Compound; Symmetry; System; Theory; Remark; Result; measured
NiCu2Al3; P-3m1; (10-10) surface, 10.7 Å film; DFT (PBE); doubtful: it includes the strain energy of another functional's geometry; γ_surf 1.30 J/m²; -
HfGeO4; Cmmm; (010) facet, film thickness 13.4 Å; HSE06@PBE; -; theoretical E_g (direct) 3.034 eV; -
Ta2N; P-31m; -; DFT-LDA; -; heat of formation -1.20 eV/atom; formation enthalpy = -270.7 kJ/mol, or -0.9352 eV/atom (298.15 K, combustion bomb calorimetry)
SiSSe; P3m1; 2D sheet, 2 layers thick; PET-MAD-S 1.6+D3(BJ) (machine-learned potential); -; energy of cleavage 0.38 J/m²; -
Y2PS; P4/mmm; -; DFT-LDA; -; V/N 20.6 Å^3/atom; -
Pd5AlI2; -; 2D sheet; r2SCAN meta-GGA; -; vacuum work function 4.62 eV; -
GeC5; P3m1; (11-20) surface, 5.5 Å film; SCAN; -; IP 5.06 eV; -
galena (PbS); -; -; PET-OMAD-S (machine-learned potential); -; V/N 25.7 Å^3/atom; volume = 26.06 Å³/atom (250 K, diffraction)
B2 ScCu; -; -; DFT (PBE); -; DOS near E_F (about ±0.4 eV) 0.840 states/eV per atom; -
wurtzite BP; P63mc; (10-10) facet, film thickness 5.5 Å; PBE+D3(BJ); doubtful: it includes the strain energy of another functional's geometry; γ_surf 1.86 J/m²; -
ordered Hf0.5Ti0.5Cl4; P2; S substituting for Cl (site 4 of 4), site fraction 1/24; optB88-vdW; -; "total magnetic moment per cell 1 Bohr magnetons; largest local spin magnetic moment μ_spin 0.767 Bohr magnetons"; -
HfSSe; C2/m; 2D sheet, thickness 1 layer; r2SCAN+D3(BJ); -; conduction-band effective mass 0.36 m_0; -
NaCl-type LuN; -; (110) facet, film thickness 10.1 Å; DFT (PBE); -; "average nearest-neighbor distance 2.212 Å; distance between the top and bottom atomic planes of the slab 8.143 Å; shortest interatomic contact 2.185 Å"; -
YScN2; P4/mmm; (110) facet, film thickness 16.6 Å; DFT (PBE); -; electron affinity χ 3.15 eV; -
GdPt3; Pm-3m; (111) facet, film thickness 9.4 Å; DFT (PBE); doubtful: it includes the strain energy of another functional's geometry; γ_surf 1.40 J/m²; -
β-Si3N4; P63/m; neutral Si interstitial, 28-atom cell; DFT (PBEsol); -; "theoretical largest energy gap near the Fermi level 1.818 eV; theoretical HOMO-LUMO gap 0.938 eV"; undoped Si3N4 (amorphous): band gap = 5.0 eV (approximate value)
Na2PdC2; P-3m1; B substituting for C, 1 in 12; DFT (PBEsol); -; theoretical HOMO-LUMO gap 0.000 eV; -
AuAg7; Pmm2; -; DFT (PBE); -; DOS near E_F (about ±0.4 eV) 0.275 states/eV per atom; -
InGaO3; P63/mmc; -; HSEsol; -; "theoretical largest energy gap near the Fermi level 2.853 eV; theoretical HOMO-LUMO gap 2.853 eV"; InGaO3 (β-Ga2O3 type, C2/m): band gap = 3.3 eV (approximate)
ordered AlP0.8As0.2; R3m; -; DFT (PBE); -; K_0 79 GPa; -
TiSnS2Se2; Cm; -; rev-vdW-DF2; -; heat of formation -0.80 eV/atom; -
Ta2WMo2; C2/m; -; EAM (force field); -; K_0 245 GPa; -
CdInAlO4; R3m; -; SevenNet-0+D3(BJ) (machine-learned potential); without LO-TO splitting; maximum zone-center phonon frequency (no LO-TO splitting) 634 cm-1; -
Hf2ZrSe3Te3; Cm; 2D sheet, 2 layers thick; optB88-vdW; -; energy of cleavage 0.39 J/m²; -